Simulation summary

PBEsol run on NaBiSe2 (No. 166) finished: elastic constant C33 = 50.31 GPa, elastic constant C44 = 22.57 GPa, Poisson's ratio (Hill average) = 0.254, longitudinal speed of sound in a polycrystal = 3.310 km/s, transverse speed of sound in a polycrystal = 1.900 km/s, elastic Debye temperature = 211.0 K
SCAN run on 2H-Si0.5Ge0.5, +4.5% biaxial strain in the (0001) plane, other dimensions held finished: energy relative to the unstrained cell = 52.39 meV/atom, mean in-plane stress, positive in tension = 8.411 GPa
EAM (force field) run on AgAl (P-6m2), +1.6% biaxial strain in the (0001) plane (remark: doubtful: it relaxed to a cell whose proportions differ from the given one's by over 8%) finished: volume = 17.2 Å³ per atom; vs expt.: unstrained AgAl (R-3m): volume = 17.18 Å³/atom (diffraction)
r2SCAN+rVV10 run on 1T-FeCl2 (P-3m1), on the lattice of FeBr2 finished: density of states within about 0.2 eV of the Fermi level = 0.962 states/eV per atom, mean Fermi velocity = 1.247 10⁵ m/s, spin polarisation near the Fermi level = -100 %, largest spin moment on one atom = 3.634 μB; vs expt.: unstrained FeCl2 (hexagonal, R-3m): ordered moment = 4.4 μB (for Fe, neutron diffraction)
PBE+D3(BJ) run on NbWS2Se2 (No. 187), +1% biaxial strain in the (0001) plane finished: lattice constant a = 3.305 Å, lattice constant c = 12.36 Å, density = 7.089 g/cm³, mean distance to the nearest neighbour = 2.506 Å, shortest distance from W to its first shell of neighbours = 2.442 Å, longest distance from W to its first shell of neighbours = 2.442 Å
PBE run on Cs2Au2Br3Cl3 (Fmm2), -3.6% biaxial strain in the (100) plane, other dimensions held finished: mean in-plane stress, positive in tension = -1.114 GPa
TPSS run on TaW2Mo2 (No. 12), +1.6% biaxial strain in the (001) plane finished: calculated band gap = 0.00 eV
PBE run on InGaPSb (Pmm2) (remark: without LO-TO splitting) finished: highest zone-center phonon = 288 cm⁻¹
MS2 run on gamma-Ni, no spin finished: calculated band gap = 0.00 eV; vs expt.: Ni (Fm-3m): band gap = 0 eV (a metal, no gap)
MACE-MPA-0 (machine-learned potential) run on Ta2Nb3C2N3 (Amm2), +3.6% biaxial strain in the (001) plane finished: volume = 11.7 Å³ per atom
PBE run on Al2CO (No. 187) finished: calculated band gap = 1.72 eV
MS2 run on SnZr2MoS8 (No. 156) finished: density of states within about 0.4 eV of the Fermi level = 0.233 states/eV per atom
PET-OMAD-S (machine-learned potential) run on GeSiO4 (P21/c), -0.75% uniaxial strain along [001] finished: energy relative to the unstrained cell = 0.480 meV/atom, uniaxial stress, positive in tension = -2.414 GPa
r2SCAN run on ordered PbSn0.5Ge0.5 (No. 115), -3% uniaxial strain along [110], other dimensions held finished: mean distance to the nearest neighbour = 2.782 Å, shortest distance from Sn to its first shell of neighbours = 2.875 Å, longest distance from Sn to its first shell of neighbours = 2.875 Å
PBE run on MnS (No. 225) (remark: without LO-TO splitting) finished: highest zone-center phonon = 227 cm⁻¹; vs expt.: MnS (rock salt, Fm-3m): highest zone-centre phonon = 185 cm⁻¹ (infrared reflectance)
PBEsol run on Ga2AlSbAs2 (P3m1), -1% uniaxial strain along [11-20] finished: volume = 24.9 Å³ per atom
PBEsol run on La2TiMoN4 (No. 187) finished: lattice constant a = 3.148 Å, lattice constant c = 11.70 Å, density = 7.897 g/cm³, mean distance to the nearest neighbour = 2.239 Å
PET-OMat-S (machine-learned potential) run on InGaSe3, ultrathin sheet finished: mean in-plane Young's modulus of the sheet = 65.68 N/m
rev-vdW-DF2 run on BaO (P4/nmm) (remark: doubtful: the cell is unstable against strain in DFT) finished: elastic constant C11 = 62.76 GPa, elastic constant C12 = 111.2 GPa, elastic constant C13 = 7.36 GPa, elastic constant C33 = 55.12 GPa, elastic constant C44 = 14.51 GPa
LDA run on Ni2AgSn (No. 225), +3% uniaxial strain along [111] finished: density of states within about 0.2 eV of the Fermi level = 0.544 states/eV per atom, mean Fermi velocity = 6.290 10⁵ m/s, energy relative to the unstrained cell = 7.037 meV/atom, uniaxial stress, positive in tension = 5.085 GPa
PBE run on CaMgF4 (No. 65), +1.2% uniaxial strain along [100] (remark: without LO-TO splitting) finished: highest zone-center phonon = 454 cm⁻¹
HSE06@PBE run on GaBNP (P-6m2), +0.8% uniaxial strain along [11-20] finished: calculated band gap = 0.63 eV
PBE run on In2B5P7 (No. 160) finished: calculated band gap = 0.00 eV
PBEsol run on FeCoB2 (No. 11) finished: magnetic moment = 0.25 μB per atom
LDA run on WTe2, ultrathin sheet finished: electron affinity = 3.70 eV
r2SCAN+D3(BJ) run on InAlN2 (P3m1), +0.5% biaxial strain in the (0001) plane finished: static dielectric constant = 10.1
PBE run on SrMg (No. 221) finished: elastic constant C44 = 19.30 GPa, Poisson's ratio (Hill average) = 0.253, longitudinal speed of sound in a polycrystal = 3.748 km/s, transverse speed of sound in a polycrystal = 2.155 km/s, elastic Debye temperature = 214.4 K
GFN1-xTB (tight binding) run on NbTi3C4 (No. 47), +1.2% biaxial strain in the (001) plane finished: volume = 9.5 Å³ per atom
r2SCAN+rVV10 run on MoSTe (No. 156), +1% biaxial strain in the (0001) plane finished: density of states within about 0.4 eV of the Fermi level = 0.089 states/eV per atom
PBE run on RuPb2TaO6 (No. 225) finished: density of states within about 0.2 eV of the Fermi level = 0.333 states/eV per atom, spin polarisation near the Fermi level = -81.52 %, largest spin moment on one atom = 0.759 μB
PBE run on O3-NaCoO2 (R-3m), at 20 GPa (remark: doubtful) finished: electron effective mass = 1.15 electron masses
LDA (VWN) run on NbSSe (P-6m2) finished: density of states within about 0.2 eV of the Fermi level = 0.903 states/eV per atom